DFT results

SnSi2Ge3 in #44 (+0.5% strain applied along the [001] axis) was studied in DFT (r2SCAN), where its strain energy equals 0.153 meV per atom and its uniaxial stress (tension positive) equals 0.508 GPa.
Within DFT (r2SCAN), LaTaO4 in #36 (-3.6% equibiaxial strain in (001), other strain components zero) is found to have a theoretical band-gap energy of 4.00 eV.
Zn2NbVO7 in #46 was studied in DFT (r2SCAN), where its magnetic moment equals 0.00 μB per atom.
Within SevenNet-l3i5 (machine-learned potential), ordered Hf0.5Zr0.5C in #166 is found to have an enthalpy of formation of -0.93 eV per atom.
Within DFT (PBEsol), rhombohedral LaAlO3 in #167 (+3% isotropic strain within the (11-20) plane) is found to have a total (electronic + ionic) dielectric constant of 32.6. In experiments on unstrained LaAlO3 (rhombohedral, R-3c), the static permittivity is 23.7 (polycrystal, orientational average, capacitance).
CoNiSi4 in #166 (2.5 GPa) was studied in DFT (PBEsol), where its density of electronic states g(E) within roughly 0.2 eV on either side of the Fermi level equals 0.175 states/eV per atom.
Within DFT (PBEsol), CrPt2CoO4 in #2 (+2.4% isotropic strain within the (010) plane) is found to have a magnetic moment of 0.00 μB per atom.
Within DFT (PBE), YInN2 in #166 (4.5 GPa) is found to have a mean atomic volume of 13.6 A^3/atom.
Within DFT (r2SCAN), Ga4As3Bi in #25 (+1.5% isotropic strain within the (001) plane) is found to have a density of electronic states g(E) within roughly 0.2 eV on either side of the Fermi level of 0.006 states/eV per atom, a strain energy of 3.485 meV per atom and a mean in-plane normal stress in the tension-positive convention of 1.501 GPa.
PtNiGeSi in #99 was studied in r²SCAN+rVV10, where its density of electronic states g(E) within roughly 0.2 eV on either side of the Fermi level equals 0.263 states/eV per atom.
ordered Zr0.125Hf0.875Si in #47 was studied in PET-MAD-S 1.6 (machine-learned potential), where its enthalpy of formation equals -0.46 eV per atom.
ordered Si3.5Ge0.5C3 in #160 (4 GPa) was studied in DFT (LDA), where its density of electronic states g(E) within roughly 0.4 eV on either side of the Fermi level equals 0.130 states/eV per atom.
Within r²SCAN+rVV10, AlBNAs in #160 is found to have a density of electronic states g(E) within roughly 0.2 eV on either side of the Fermi level of 0.141 states/eV per atom.
Within r²SCAN+SOC, AgPbAs in #131 (1.5 GPa) is found to have a density of electronic states g(E) within roughly 0.2 eV on either side of the Fermi level of 0.243 states/eV per atom.
Sr2AlTaO6 in #123 was studied in PBE0@PBE, where its theoretical smallest valence-to-conduction band gap at the same k-point equals 4.218 eV.
Within DFT (PBEsol), Nd2CuO4 in #139 is found to have a crystallographic density Dx of 7.746 g/cm^3, a mean NN distance of 2.148 Å, an a of 3.894 Å, a c lattice constant of 11.76 Å and a ⟨dNN⟩ (Nd site, 8-fold coordination) of 2.448 Å. In experiments on Nd2CuO4 (I4/mmm), the density is 7.3 g/cm³ (tetragonal) and a = 3.9, c = 12.2 Å (T' (214-T'), approximate, rounded value).
Within vdW-DF-cx, ordered ZnS0.5Se0.5 in #115 is found to have a mean atomic volume of 21.0 A^3/atom.
Within DFT (PBE), GaAlAsSb in #160 (-1% isotropic strain within the (10-10) plane) is found to have a strain energy of 2.063 meV per atom and a mean in-plane normal stress in the tension-positive convention of -1.226 GPa.
Within PET-OMat-S (machine-learned potential), AgScV2O6 in #123 (remark: without LO-TO splitting) is found to have a highest optical phonon frequency at Γ of 803 cm-1.
Within WC, V2MoRu in #225 (remark: doubtful) is found to have an average vF of 3.060 10⁵ m/s.
rock-salt MgTe was studied in GW (G0W0@LDA), where its theoretical smallest valence-to-conduction band gap at the same k-point equals 3.171 eV. In the lab, MgTe (F-43m) shows a band gap of 3.6 eV.
Within vdW-DF-C09, Sc2InGaO6 in #164 is found to have a CBM effective mass of 0.28 mₑ.
ordered Zr0.5Hf0.5O2 in #119 (+1.5% isotropic strain within the (001) plane) was studied in DFT (PBEsol), where its strain energy equals 5.324 meV per atom and its mean in-plane normal stress in the tension-positive convention equals 4.190 GPa.
Within AM05, ZrN in #194 (+0.5% strain applied along the [0001] axis) (remark: doubtful) is found to have an average vF of 4.755 10⁵ m/s.
WCr2Si6 in C222 (-1% biaxial strain in the (001) plane) was studied in MACE-MPA-0+D3(BJ) (machine-learned potential), where its mean atomic volume equals 12.0 A^3/atom.
ordered LiCl0.75Br0.25 in #12 (-2.4% isotropic strain within the (010) plane) was studied in DFT (PBE), where its strain energy equals 4.739 meV per atom and its mean in-plane normal stress in the tension-positive convention equals -1.817 GPa.
ordered Ge0.75Si0.25 in #12 was studied in hybrid DFT (HSE06), where its theoretical band-gap energy equals 1.00 eV.
Within r²SCAN+rVV10, ordered W0.25Mo0.75Se2 in #187 is found to have an enthalpy of formation of -0.72 eV per atom.
Within PBE+D3(BJ), B4N3Sb in #187 is found to have a mean atomic volume of 12.5 A^3/atom.
CoAg3Cu2Sn6 in #164 (+3% strain applied along the [11-20] axis) was studied in r²SCAN+rVV10, where its theoretical band-gap energy equals 0.00 eV.
Within r²SCAN+rVV10, Ca2Bi2Te5 in #164 is found to have a mean atomic volume of 35.2 A^3/atom.
Within DFT (PBE), PbZnS2 in P3m1 is found to have a harmonic mean of the directional hole effective masses of 0.620 mₑ.